Computed values

When Hf₂MgO₅ in Cmcm, no. 63 (at 5 GPa) is calculated with PBEsol, the calculated VBM–CBM gap is 4.9 eV.

We ran r2SCAN+rVV10 on W₂Ta₃C₅ in R-3m, no. 166 and found that its calculated VBM–CBM gap is 0.0 eV.

We ran LDA on Bi₃SbS₂Te₄ in Cm, no. 8 and found that its calculated VBM–CBM gap is 0.0 eV.

We ran AM05 on Se in P3₁21, no. 152 (+3% (0001) biaxial strain, out-of-plane dimension fixed) and found that its calculated VBM–CBM gap is 0.6 eV. In experiments on unstrained Se (hexagonal, P3121), the band gap is 1.74 eV (300 K).

We ran PBEsol on Hf₅CN₄ in R-3m, no. 166 (-1% strain applied along the [0001] axis) and found that its calculated VBM–CBM gap is 0.0 eV.

When MgPb2Zn5Te8 in P3m1 is calculated with HSE06@PBE, the calculated VBM–CBM gap is 1.4 eV.

When MoWO₆ in P2₁, no. 4 (-0.75% strain applied along the [010] axis) is calculated with HSE06@PBE, the calculated VBM–CBM gap is 3.1 eV.

We ran PBE on GaCoW₂ in Fm-3m, no. 225 (at the lattice parameters of Fe₂CoGa) and found that its calculated VBM–CBM gap is 0.0 eV.

We ran PBE on a two-dimensional structure of CuCl₂ (-3% in-plane uniaxial strain perpendicular to the shortest lattice vector) (remark: doubtful) and found that its calculated VBM–CBM gap is 0.0 eV.

When Nb₄CN₂ in I4/mmm, no. 139 (under biaxial strain of +1.5% in the (001) plane) is calculated with r2SCAN, the calculated VBM–CBM gap is 0.0 eV.

When hcp Ni (+3% (0001) biaxial strain, out-of-plane dimension fixed) is calculated with rSCAN, the calculated VBM–CBM gap is 0.0 eV. In the lab, unstrained Ni (Fm-3m) shows a band gap of 0 eV (a metal, no gap).

When Sn₂LaNaO₆ in I-42m, no. 121 is calculated with r2SCAN, the calculated VBM–CBM gap is 2.8 eV.

We ran HSE06 on Al₂GaInAs₃Sb in P2₁, no. 4 (at 3 GPa) and found that its calculated VBM–CBM gap is 1.6 eV.

We ran HSE06 on Ge₃C₅ in P-43m, no. 215 and found that its calculated VBM–CBM gap is 2.1 eV.

When SnHfO₄ in P4/nbm, no. 125 is calculated with HSE06, the calculated VBM–CBM gap is 4.7 eV.

We ran PBEsol on a sheet of HfO2 (+1.2% biaxial strain in its plane) and found that its calculated VBM–CBM gap is 4.8 eV.

When ZnMgF₄ in I4₁/amd, no. 141 (at 7.5 GPa) is calculated with PBEsol, the calculated VBM–CBM gap is 4.5 eV.

When tetradymite-type Sb2SeTe2 in R-3m (+2.25% shear strain between [11-20] and [0001]) is calculated with HSE06 (remark: doubtful: the step to a band edge, which was taken from another method's bands, may not hold here), the calculated VBM–CBM gap is 0.0 eV. When unstrained Sb2SeTe2 (R-3m) is measured, the band gap is 0.34 eV (296 K, optical transmission).

We ran optB86b-vdW on W₄S₃Se₅ in P3m1, no. 156 (under biaxial strain of +1% in the (0001) plane) and found that its calculated VBM–CBM gap is 0.6 eV.

We ran HSE06 on ZrSiO₄ in Cmmm, no. 65 and found that its calculated VBM–CBM gap is 3.1 eV. When ZrSiO4 (I41/amd) is measured, the band gap is 7.1 eV (estimate from synchrotron-excited luminescence spectra).

We ran PBEsol+D3 on rhombohedral InSe (at 1.5 GPa) and found that its calculated VBM–CBM gap is 0.4 eV. Experimentally, InSe (γ, R3m) at ambient pressure has a band gap of 1.25 eV (single crystal, 298 K, PL peak energy, exfoliated multilayer flake about 20 nm thick, photoluminescence).

We ran PBEsol on BaS in P6₃/mmc, no. 194 (+0.8% strain applied along the [1-100] axis) and found that its calculated VBM–CBM gap is 2.3 eV. In the lab, unstrained BaS (rock salt, Fm-3m) shows a band gap of 3.78 eV (indirect).

When Ta₂LuAlO₈ in P2, no. 3 is calculated with r2SCAN, the calculated VBM–CBM gap is 4.1 eV.

When a two-dimensional structure of ZrSSe (isotropic in-plane strain of +2%) is calculated with HSE06@PBE, the calculated VBM–CBM gap is 1.8 eV.